Al₂Cd₃O₆ [I4/mmm, No. 139], under an applied pressure of 6 GPa
functional: hybrid DFT (HSE06)
remark: doubtful: two programs disagree under PBEsol
lattice constant c: 18.51 Å

SrRu2O6 [P-31m], -1.6% biaxial strain in the (10-10) plane
functional: DFT (r2SCAN)
lattice constant c: 5.026 Å
density: 5.332 g/cm³
mean distance to the nearest neighbour: 1.985 Å
shortest distance from O to its first shell of neighbours: 1.918 Å
longest distance from O to its first shell of neighbours: 1.932 Å
strain normal to the (10-10) plane: 1.479 %
observed: unstrained SrRu2O6 (P-31m): a = 5.201, c = 5.23 Å (293 K, X-ray powder diffraction)

Ni₂ReTi₃ [P4/mmm, No. 123], +1.5% uniaxial deformation along [100]
functional: DFT (r2SCAN)
lattice constant c: 8.708 Å
density: 8.826 g/cm³
mean distance to the nearest neighbour: 2.616 Å
shortest distance from Ni to its first shell of neighbours: 2.586 Å
longest distance from Ni to its first shell of neighbours: 3.137 Å
mean transverse strain: -0.533 %

In₂Te [P-3m1, No. 164]
functional: DFT (r2SCAN)
lattice constant c: 5.542 Å
density: 6.347 g/cm³
mean distance to the nearest neighbour: 3.130 Å
observed: In2Te (phase not stated): density 6.47 g/cm³

CNH6F [R3m]
functional: HSE06+D3
remark: doubtful: two programs disagree under rVV10
lattice constant c: 13.34 Å

SnS [P3m1, No. 156], under biaxial strain of +0.75% in the (0001) plane
functional: r2SCAN+rVV10
remark: doubtful: two programs disagree under rev-vdW-DF2
lattice constant c: 4.493 Å

CdBeO₂ [I-42d, No. 122], +2% uniaxial deformation along [100]
functional: DFT (r2SCAN)
lattice constant c: 7.540 Å
density: 6.087 g/cm³
mean distance to the nearest neighbour: 1.805 Å
shortest distance from Cd to its first shell of neighbours: 2.230 Å
longest distance from Cd to its first shell of neighbours: 2.242 Å
mean transverse strain: -0.897 %

Sn₂PtFeNb₂ [I-42d, No. 122], under biaxial strain of +1.5% in the (100) plane
functional: hybrid DFT (HSE06)
lattice constant c: 12.24 Å
density: 9.859 g/cm³
mean distance to the nearest neighbour: 2.603 Å
shortest distance from Sn to its first shell of neighbours: 2.607 Å
longest distance from Sn to its first shell of neighbours: 3.279 Å
strain normal to the (100) plane: -1.197 %

CdBaS₂ [R-3m, No. 166]
functional: hybrid DFT (HSE06)
remark: doubtful: two programs disagree under PBEsol
lattice constant c: 22.85 Å

Sn₆STe₅ [P-3m1, No. 164], under biaxial strain of -3% in the (10-10) plane
functional: DFT (r2SCAN)
lattice constant c: 21.07 Å
density: 6.386 g/cm³
mean distance to the nearest neighbour: 3.069 Å
shortest distance from Te to its first shell of neighbours: 3.123 Å
longest distance from Te to its first shell of neighbours: 3.192 Å
strain normal to the (10-10) plane: 3.028 %

VMgI₄ [R-3m, No. 166], +3.6% uniaxial deformation along [11-20]
functional: r2SCAN+D3(BJ)
lattice constant c: 40.62 Å
density: 4.746 g/cm³
mean distance to the nearest neighbour: 2.866 Å
shortest distance from Mg to its first shell of neighbours: 2.887 Å
longest distance from Mg to its first shell of neighbours: 2.946 Å
mean transverse strain: -0.840 %

WO3 [P-421m], -0.75% biaxial strain in the (001) plane
functional: DFT (PBEsol)
remark: doubtful: the cell's symmetry or starting geometry may have kept it from a lower structure
lattice constant c: 3.932 Å
density: 6.928 g/cm³
mean distance to the nearest neighbour: 1.825 Å
shortest distance from W to its first shell of neighbours: 1.755 Å
longest distance from W to its first shell of neighbours: 2.178 Å
strain normal to the (001) plane: 1.476 %
observed: unstrained WO3 (P21/c): density 7.16 g/cm³ (specific gravity)

VMoF6 [R-3], +2.25% uniaxial strain along [11-20]
functional: hybrid DFT (HSE06)
lattice constant c: 13.67 Å
density: 3.784 g/cm³
mean distance to the nearest neighbour: 1.954 Å
shortest distance from F to its first shell of neighbours: 1.939 Å
longest distance from F to its first shell of neighbours: 2.049 Å
mean transverse strain: -0.201 %

delafossite InAgO₂, -1% uniaxial deformation along [11-20]
functional: hybrid DFT (HSE06)
lattice constant c: 18.92 Å
density: 7.177 g/cm³
mean distance to the nearest neighbour: 2.106 Å
shortest distance from O to its first shell of neighbours: 2.083 Å
longest distance from O to its first shell of neighbours: 2.186 Å
mean transverse strain: 0.249 %
observed: unstrained InAgO2 (3-layer polytype, R-3m): a = 3.277, c = 18.887 Å (powder XRD)

Sc₄SiSe₃ [I4/mmm, No. 139], +2% uniaxial deformation along [100]
functional: DFT (r2SCAN)
lattice constant c: 10.98 Å
density: 4.454 g/cm³
mean distance to the nearest neighbour: 2.678 Å
shortest distance from Si to its first shell of neighbours: 2.611 Å
longest distance from Si to its first shell of neighbours: 2.779 Å
mean transverse strain: -0.280 %

NH₄At [Imm2, No. 44], under biaxial strain of +1% in the (001) plane
functional: DFT (r2SCAN)
remark: doubtful: two programs disagree under PBEsol
lattice constant c: 5.124 Å